First-principles data

1. Sc-Co-Al compound Sc3CoAl4 (#229): DFT-LDA D(E) averaged from about 0.4 eV below to about 0.4 eV above EF 0.930 states/eV per atom, near-EF spin polarization -19.95 %, maximum spin magnetic moment on a single atom 0.583 Bohr magnetons
2. Y-Co-Ni-Pd compound Y6Co4NiPd (#139): DFT (PBEsol) volume per atom 18.5 Å3/atom
3. BaCu2S2 (barium copper sulfide) (#141), (001) biaxial strain, ε = -3%: PET-OMAD-S (machine-learned potential) volume per atom 23.1 Å3/atom; vs observed: unstrained BaCu2S2 (Pnma): volume = 19.67 Å³/atom (diffraction)
4. wurtzite CdS, -1.5% axial strain in the [1-100] direction: DFT-LDA (remark: without LO-TO splitting) top zone-centre optical mode 314 cm⁻¹; vs observed: CdS (F-43m): highest zone-centre phonon = 246 cm⁻¹ (film, 4.1 nm, 100 K, in situ resonant Raman)
5. CsBeP (cesium beryllium phosphide) (#129): DFT (r2SCAN) calculated minimum vertical band gap 0.918 eV
6. BeLi2Br4 (beryllium lithium bromide) (#121): PET-OMAD-S (machine-learned potential) formation energy per atom -1.43 eV atom⁻¹
7. In2Ga3NAs4 (#160), +3% biaxial strain in (0001), no Poisson relaxation: r²SCAN+rVV10 calculated energy band gap 0.00 eV
8. Mg2In2O5 (magnesium indium oxide) (#160), +1.5% axial strain in the [0001] direction: PBEsol+D3(BJ) strain energy Es 1.457 meV/atom, uniaxial stress (tension positive) 2.346 GPa
9. MgAs3P (#7): DFT (PBEsol) formation energy per atom -0.21 eV atom⁻¹
10. Hg2Zn3S2Te3 (#44), +2% strain along [100], no Poisson relaxation: DFT (r2SCAN) strain energy Es 2.896 meV/atom, uniaxial stress (tension positive) 1.676 GPa
11. Sn4GeSi3 (#8): PET-OMat-S (machine-learned potential) formation energy per atom 0.12 eV atom⁻¹
12. InNbF6 (indium niobium fluoride) (#225): N12 volume per atom 25.4 Å3/atom